At the PET-OMAD-S (machine-learned potential) level, orthorhombic AgAlSTe in I212121 shows an average volume per atom of 25 A^3/atom.
At the MEAM (force field) level, FeSi-type PdAl shows a lowest optical phonon frequency at Γ (imaginary shown as negative) of 92.69 cm⁻¹.
At the r²SCAN level, orthorhombic ordered W0.25Mo0.75N in Cmm2 shows a near-Fermi-level density of states (DOS, window half-width ≈ 0.2 eV) of 0.535 states/eV per atom.
At the HSE06 level, cubic LuPdCuSn in F-43m (using the ScPdCuSn cell parameters) shows a lowest optical phonon frequency at Γ (imaginary shown as negative) of 116.1 cm⁻¹.
At the HSE06 level, tetragonal ordered Ta0.8Nb0.2W in P4/mmm (remark: without LO-TO splitting) shows a highest optical phonon frequency at Γ of 247 cm⁻¹.
At the MS0 level, tetragonal Pt3Ni2Ag in P4/mmm (remark: doubtful) shows an average volume per atom of 14 A^3/atom.
According to PET-OMat-S (machine-learned potential), MnFe2Si in Fm-3m has a lowest optical phonon frequency at Γ (imaginary shown as negative) of 269.1 cm⁻¹.
At the PET-OMat-S (machine-learned potential) level, rhombohedral Hg2Be3S4Se in R3m (remark: without LO-TO splitting) shows a highest optical phonon frequency at Γ of 596 cm⁻¹.
At the LDA level, tetragonal CaMgAsBr in P4/nmm (remark: doubtful: it includes the strain energy of another functional's geometry) shows a formation energy per atom of -1.3 eV atom⁻¹.
At the HSE06 level, monoclinic LuHfGe4 in Pm shows a near-Fermi-level density of states (DOS, window half-width ≈ 0.2 eV) of 0.238 states/eV per atom.
At the PET-OMAD-S+D3(BJ) (machine-learned potential) level, Mg2Zn3O5 in I4/mmm (+3% biaxial strain in the (001) plane) shows a strain energy Es of 14.14 meV atom⁻¹ and an average in-plane stress (tensile positive) of 7.298 GPa.
At the GGA-PBEsol level, BaCaPd2O6 in Amm2 (remark: doubtful) shows a conduction-band effective mass of 1.32 m₀.
According to r2SCAN+SOC, monoclinic LuScAu2O6 in P2/m ((100) biaxial strain, ε = +4.5%) has an average volume per atom of 14 A^3/atom.
According to HSE06, stannite Cu2ZnSiTe4 in I-42m (+1.2% biaxial strain in the (100) plane) has a calculated energy gap of 1.1 eV. Measurements on unstrained Cu2ZnSiTe4 (stannite, I-42m) find a band gap of 1.47 eV (300 K, direct).
At the GGA-PBEsol level, delafossite AgInO2 in R-3m (-3% uniaxial strain along [11-20]) (remark: without LO-TO splitting) shows a highest optical phonon frequency at Γ of 605 cm⁻¹. When unstrained AgInO2 (3-layer polytype, R-3m) is measured, the highest zone-centre phonon is 614 cm⁻¹ (powder, Raman).
According to GGA-PBEsol, rhombohedral CsCuCl2 in R-3m (remark: doubtful: two programs disagree under PBEsol) has an average volume per atom of 44 A^3/atom.
According to PET-OMAD-S (machine-learned potential), rhombohedral LaPt2Al in R-3m has a bulk modulus K of 98 GPa.
According to HSE06, monoclinic Rb4H2ClBr in P2/m (pressure: 6 GPa) has an average volume per atom of 25 A^3/atom.
At the MACE-MPA-0 (machine-learned potential) level, tetragonal Ba3Ti2O6 in I4/mmm shows a bulk modulus K of 69 GPa.
At the vdW-DF-cx level, orthorhombic Mn2RhB2 in Cmmm shows a magnetic moment of 1.1 Bohr magnetons per atom.
According to SevenNet-0 (machine-learned potential), cubic Sc6Sn2C in Fm-3m has a shear modulus (VRH average) of 11.94 GPa, a VRH Young's modulus of 33.94 GPa, a C11 of 79.45 GPa, a C12 of 69.01 GPa, a C44 of 20.56 GPa and an isotropic Poisson ratio (VRH) of 0.422.
According to rev-vdW-DF2, Ag2CdSiSTe3 in Cm (remark: without LO-TO splitting) has a highest optical phonon frequency at Γ of 444 cm⁻¹.
At the optPBE-vdW level, monoclinic RbPS2 in Cc shows a formation energy per atom of -0.8 eV atom⁻¹.
At the GGA-PBEsol level, cubic NiCuTe in F-43m ((001) biaxial strain, ε = -3%) shows a near-Fermi-level density of states (DOS, window half-width ≈ 0.2 eV) of 0.494 states/eV per atom, an average Fermi velocity of 5.893 10⁵ m/s, a strain energy Es of 7.940 meV atom⁻¹ and an average in-plane stress (tensile positive) of -2.204 GPa.
According to HSE06, orthorhombic ordered Ga0.25Al0.75P0.5As0.5 in Amm2 has a calculated energy gap of 1.9 eV.
At the TASK level, rhombohedral Hf5Ga2C3 in R-3m (pressure: 8 GPa) shows a near-Fermi-level density of states (DOS, window half-width ≈ 0.2 eV) of 0.197 states/eV per atom.
According to r2SCAN+D3(BJ), Ga2AlTe3 in C2/m (+2.4% uniaxial strain along [010]) has a lowest optical phonon frequency at Γ (imaginary shown as negative) of 41.77 cm⁻¹.
According to r²SCAN, tetragonal ordered K0.25Rb0.75SrAs in I4mm has a formation energy per atom of -1.0 eV atom⁻¹.
According to r²SCAN, cubic Mo6IrPt in Pm-3 has a bulk modulus K of 291 GPa.
At the MACE-MPA-0 (machine-learned potential) level, tetragonal Cd3SnSe4 in I-42m (+2% strain along the [100] axis, no transverse cell relaxation) (remark: without LO-TO splitting) shows a highest optical phonon frequency at Γ of 146 cm⁻¹.
According to rev-vdW-DF2, MoPt2-type WPt2 (pressure: 12 GPa) has an average volume per atom of 15 A^3/atom.
According to GGA-PBEsol, orthorhombic ordered In0.2Al0.8As0.6P0.4 in Imm2 has a conduction-band effective mass of 0.37 m₀.